Zr2SSe3 (Cm), sheet, 3 layers
functional: r2SCAN+D3(BJ)
remark: doubtful
ionisation energy: 6.0 eV

hexagonal diamond (carbon), (0001) surface plane, 10.4 Å film, hydrogen-capped
functional: r²SCAN
ionisation energy: 3.3 eV

ordered Ga0.5Al0.5Sb(11-20) slab (R3m), 4.3 Å film
functional: revPBE+D3(BJ)
ionisation energy: 4.7 eV

Ba2AgAuBi2 (P-6m2)
functional: LDA
lattice constant a: 4.852 angstrom

CoB (Pnma)
functional: MACE-MPA-0 (machine-learned potential)
V/N: 8 A^3/atom
lab value: volume = 7.86 Å³/atom (diffraction)

W2MoSi6(110) slab (C2/m), 8.5 Å film
functional: GGA-PBE
surface energy γ: 2.3 J m-2

BiSb3Se2Te4 (Cm), atomically thin sheet, 2 layers
functional: PET-MAD-S 1.6+D3(BJ) (machine-learned potential)
cleaving energy: 0.4 J m-2

Janus SnSSe (P3m1), sheet, 2 layers
functional: r2SCAN+D3(BJ)
cleaving energy: 0.3 J m-2

CsYHgSe3(110) slab (Cmcm), 8.1 Å film
functional: r²SCAN
electron affinity: 2.8 eV

GST-124 (GeSb2Te4), atomically thin sheet
functional: GGA-PBE
remark: doubtful
ionisation energy: 5.1 eV

GeGaSbTe4 (R3m), sheet, 1 layer
functional: LDA
density of states within about 0.2 eV of the Fermi energy: 0.423 states/eV per atom

monoclinic WO3 (P21/c), neutral O vacancy (site 2 of 6), 32-atom cell
functional: r²SCAN
remark: doubtful: the moment doesn't fit the electron count, so bands are partly filled on this k-mesh
total spin magnetic moment of the cell: 0.889 Bohr magnetons
largest on-site spin moment: 0.183 Bohr magnetons